cubic BaSrSbVO6 in F-43m
functional: GGA-PBEsol
mass density: 6.397 g/cm^3
mean NN distance: 2.163 Å
unit-cell parameter a: 8.003 Å
mean nearest-neighbour (NN) distance of barium for a coordination number of 12: 2.829 Å
mean nearest-neighbour (NN) distance of strontium for a coordination number of 12: 2.829 Å

β-Si3N4 in P63/m
functional: SevenNet-l3i5+D3(BJ) (machine-learned potential)
formation energy per atom: -1.25 eV/atom
experiment: formation enthalpy = -828 kJ/mol (powder, 298.15 K, fluorine combustion calorimetry)

CdZnW2O8 in P2
functional: GGA-PBE
average high-frequency dielectric constant: 5.047

trigonal SnSi2Ge3 in P3m1
functional: GGA-PBE
remark: doubtful: it includes the strain energy of another functional's geometry
formation energy per atom: 0.10 eV/atom

3R-WS2 in R3m, sheet, 2 layers
functional: r²SCAN+rVV10
remark: doubtful
ionization potential (IP): 5.39 eV
experiment: WS2 (R3m): ionisation energy = 5.74 eV (film, 1 layer)

tetragonal TiSrO3
functional: HSE03
calculated minimum direct band gap: 3.114 eV
experiment: band gap = 3.26 eV (perovskite, single crystal, 3 K, optical absorption)

WMoS3Te in P3m1, Sb substituting for W (next to 3 S and 3 Te), 1 in 6
functional: PBE+D3(BJ)
remark: doubtful
net spin magnetic moment per cell: 0.116 μB
maximum spin magnetic moment on a single atom: 0.027 μB

monoclinic GaAlS3 (gallium aluminum sulfide) in C2/m, (001)-oriented surface, 20.6 Å slab
functional: HSE06@PBE
ionization potential (IP): 7.20 eV